compound & theory & theoretical E_gap [eV] & experimental value \\
\hline
1T-iridium ditelluride & rev-vdW-DF2 & 0.00 & IrTe2 (C2/m): band gap = 0 eV (a metal, no gap) \\